{"formula": "AlSiTe₃", "sg": "P3̄1m", "xc": "r2SCAN with independent particles and HSE06's gap", "variation of the optical absorption onset with polarisation [eV]": 0.04, "ε_∞ (IPA)": 10.52, "photovoltaic efficiency limit for an absorber thickness of 500 nm [%]": 16.9, "linear absorption coefficient at a wavelength of 589 nm [per μm]": 2.67}
{"formula": "SbSe₂", "sg": "C2/m", "case": "gap: HSE06, wavelength: 589, thickness: 500", "xc": "r2SCAN with independent particles and HSE06's gap", "variation of the optical absorption onset with polarisation [eV]": 0.34, "linear absorption coefficient at a wavelength of 589 nm [per μm]": 18.33, "photovoltaic efficiency limit for an absorber thickness of 500 nm [%]": 27.1, "ε_∞ (IPA)": 12.55}
{"formula": "CuNbO3F", "sg": "P-1", "xc": "r2SCAN+U with independent particles and r2SCAN+U's gap", "variation of the optical absorption onset with polarisation [eV]": 0.36, "ε_∞ (IPA)": 4.92, "linear absorption coefficient at a wavelength of 589 nm [per μm]": 0.00, "photovoltaic efficiency limit for an absorber thickness of 30 nm [%]": 3.8}
{"formula": "BaGa2Sb2O7", "sg": "R32", "case": "gap: HSE06, wavelength: 589, thickness: 500", "xc": "r2SCAN with independent particles and HSE06's gap", "variation of the optical absorption onset with polarisation [eV]": 0.36, "linear absorption coefficient at a wavelength of 589 nm [per μm]": 0.00, "photovoltaic efficiency limit for an absorber thickness of 500 nm [%]": 0.0, "ε_∞ (IPA)": 3.34, "V-number": 26.0}
{"formula": "ZrPtSn", "sg": "F-43m", "case": "gap: own, wavelength: 2000, thickness: 500", "xc": "r2SCAN with independent particles and HSEsol's gap", "variation of the optical absorption onset with polarisation [eV]": 0.00, "linear absorption coefficient at a wavelength of 2000 nm [per μm]": 0.00, "photovoltaic efficiency limit for an absorber thickness of 500 nm [%]": 10.2, "ε_∞ (IPA)": 14.61}
{"formula": "Na3Bi2(BO3)3", "sg": "P21/c", "case": "gap: own, wavelength: 589, thickness: 500", "xc": "r2SCAN with independent particles and r2SCANh's gap", "variation of the optical absorption onset with polarisation [eV]": 0.17, "linear absorption coefficient at a wavelength of 589 nm [per μm]": 0.00, "photovoltaic efficiency limit for an absorber thickness of 500 nm [%]": 0.0, "ε_∞ (IPA)": 3.42, "V-number": 28.4}
{"formula": "Nd3NSe3", "sg": "Pnma", "xc": "r2SCAN with independent particles and HSE06's gap", "variation of the optical absorption onset with polarisation [eV]": 0.21, "ε_∞ (IPA)": 7.19, "photovoltaic efficiency limit for an absorber thickness of 500 nm [%]": 15.0, "linear absorption coefficient at a wavelength of 589 nm [per μm]": 0.45}
{"formula": "Sc₂TiO₅", "sg": "Cmc2₁", "case": "gap: HSE06, wavelength: 589, thickness: 500", "xc": "r2SCAN with independent particles and HSE06's gap", "variation of the optical absorption onset with polarisation [eV]": 0.29, "linear absorption coefficient at a wavelength of 589 nm [per μm]": 0.00, "photovoltaic efficiency limit for an absorber thickness of 500 nm [%]": 0.0, "ε_∞ (IPA)": 4.04, "V-number": 31.7}
{"formula": "Na₂MgSnTe₄", "sg": "C2", "xc": "r2SCAN+rVV10 with independent particles and G0W0's gap", "variation of the optical absorption onset with polarisation [eV]": 0.18, "ε_∞ (IPA)": 6.38, "photovoltaic efficiency limit for an absorber thickness of 30 nm [%]": 6.3, "linear absorption coefficient at a wavelength of 589 nm [per μm]": 0.00}
{"formula": "rhombohedral MoS₂", "observed": "MoS2 (P63/mmc): electronic permittivity 6.2 (single crystal, along c, oscillator fit to polarized infrared reflectance)", "xc": "r2SCAN with independent particles and HSE06's gap", "variation of the optical absorption onset with polarisation [eV]": 0.67, "ε_∞ (IPA)": 12.01, "photovoltaic efficiency limit for an absorber thickness of 30 nm [%]": 7.86, "linear absorption coefficient at a wavelength of 589 nm [per μm]": 0.00}
{"formula": "Cu₂SiTe₃", "sg": "Cc", "xc": "r2SCAN+rVV10 with independent particles and HSE06's gap", "variation of the optical absorption onset with polarisation [eV]": 0.16, "ε_∞ (IPA)": 12.59, "photovoltaic efficiency limit for an absorber thickness of 500 nm [%]": 24.8, "linear absorption coefficient at a wavelength of 589 nm [per μm]": 22.91}
{"formula": "Pb₄Hf₃TiO₁₂", "sg": "Pm", "case": "gap: own, wavelength: 589, thickness: 500", "xc": "r2SCAN with independent particles and r2SCANh's gap", "variation of the optical absorption onset with polarisation [eV]": 0.05, "linear absorption coefficient at a wavelength of 589 nm [per μm]": 0.00, "photovoltaic efficiency limit for an absorber thickness of 500 nm [%]": 0.0, "ε_∞ (IPA)": 5.36, "V-number": 23.0}
{"formula": "ScSbTe₃", "sg": "R3m", "xc": "r2SCAN with independent particles and HSE06's gap", "variation of the optical absorption onset with polarisation [eV]": 0.11, "ε_∞ (IPA)": 20.49, "photovoltaic efficiency limit for an absorber thickness of 500 nm [%]": 8.8, "linear absorption coefficient at a wavelength of 589 nm [per μm]": 42.61}
{"formula": "Fe₇Ti₃O₁₅", "sg": "Cc", "xc": "r2SCAN+U with independent particles and r2SCAN+U's gap", "variation of the optical absorption onset with polarisation [eV]": 0.29, "ε_∞ (IPA)": 6.44, "linear absorption coefficient at a wavelength of 589 nm [per μm]": 2.97, "photovoltaic efficiency limit for an absorber thickness of 50 nm [%]": 7.5}
{"formula": "Sn2TeS", "sg": "P21/m", "case": "gap: HSE06, wavelength: 589, thickness: 500", "xc": "r2SCAN+rVV10 with independent particles and HSE06's gap", "variation of the optical absorption onset with polarisation [eV]": 0.15, "linear absorption coefficient at a wavelength of 589 nm [per μm]": 37.85, "photovoltaic efficiency limit for an absorber thickness of 500 nm [%]": 22.5, "ε_∞ (IPA)": 16.83}
{"formula": "AgPS", "sg": "Pnma", "case": "gap: HSE06, wavelength: 589, thickness: 500", "xc": "r2SCAN with independent particles and HSE06's gap", "variation of the optical absorption onset with polarisation [eV]": 0.79, "linear absorption coefficient at a wavelength of 589 nm [per μm]": 2.71, "photovoltaic efficiency limit for an absorber thickness of 500 nm [%]": 21.8, "ε_∞ (IPA)": 8.36}
{"formula": "Cu₃TaTeS₃", "sg": "R3m", "xc": "r2SCAN+rVV10 with independent particles and HSE06's gap", "variation of the optical absorption onset with polarisation [eV]": 0.05, "ε_∞ (IPA)": 7.02, "photovoltaic efficiency limit for an absorber thickness of 500 nm [%]": 3.4, "linear absorption coefficient at a wavelength of 589 nm [per μm]": 0.00}
{"formula": "Lu₄Al₂O₉", "sg": "P2₁/c", "case": "gap: HSE06, wavelength: 589, thickness: 500", "xc": "r2SCAN with independent particles and HSE06's gap", "variation of the optical absorption onset with polarisation [eV]": 0.10, "linear absorption coefficient at a wavelength of 589 nm [per μm]": 0.00, "photovoltaic efficiency limit for an absorber thickness of 500 nm [%]": 0.0, "ε_∞ (IPA)": 3.37, "V-number": 52.9}
{"formula": "Cu2MgGeSe4", "sg": "I-42m", "xc": "r2SCAN+rVV10 with independent particles and HSE06's gap", "variation of the optical absorption onset with polarisation [eV]": 0.09, "ε_∞ (IPA)": 8.10, "photovoltaic efficiency limit for an absorber thickness of 500 nm [%]": 31.7, "linear absorption coefficient at a wavelength of 589 nm [per μm]": 10.56}
{"formula": "MgCd₂Te₃", "sg": "Cc", "case": "gap: G0W0, wavelength: 248, thickness: 500", "xc": "r2SCAN with independent particles and G0W0's gap", "variation of the optical absorption onset with polarisation [eV]": 0.02, "linear absorption coefficient at a wavelength of 248 nm [per μm]": 56.82, "photovoltaic efficiency limit for an absorber thickness of 500 nm [%]": 12.6, "ε_∞ (IPA)": 5.98}
{"formula": "hashemite (BaCrO₄)", "case": "gap: HSE06, wavelength: 589, thickness: 500", "xc": "r2SCAN with independent particles and HSE06's gap", "variation of the optical absorption onset with polarisation [eV]": 0.07, "linear absorption coefficient at a wavelength of 589 nm [per μm]": 0.00, "photovoltaic efficiency limit for an absorber thickness of 500 nm [%]": 0.0, "ε_∞ (IPA)": 4.09, "V-number": 20.6}
{"formula": "CdZnGe₂P₄", "sg": "I4̄", "case": "gap: HSE06, wavelength: 589, thickness: 500", "xc": "r2SCAN+rVV10 with independent particles and HSE06's gap", "variation of the optical absorption onset with polarisation [eV]": 0.07, "linear absorption coefficient at a wavelength of 589 nm [per μm]": 1.65, "photovoltaic efficiency limit for an absorber thickness of 500 nm [%]": 19.5, "ε_∞ (IPA)": 10.00}
{"formula": "Ag₂CdSnTe₃S", "sg": "Cm", "xc": "r2SCAN+rVV10 with independent particles and HSE06's gap", "variation of the optical absorption onset with polarisation [eV]": 0.26, "ε_∞ (IPA)": 9.50, "photovoltaic efficiency limit for an absorber thickness of 500 nm [%]": 20.6, "linear absorption coefficient at a wavelength of 589 nm [per μm]": 18.04}
{"formula": "BaCuV2O7", "sg": "Pnma", "xc": "r2SCAN+U with independent particles and r2SCAN+U's gap", "variation of the optical absorption onset with polarisation [eV]": 0.65, "ε_∞ (IPA)": 4.66, "linear absorption coefficient at a wavelength of 589 nm [per μm]": 0.00, "photovoltaic efficiency limit for an absorber thickness of 30 nm [%]": 1.6}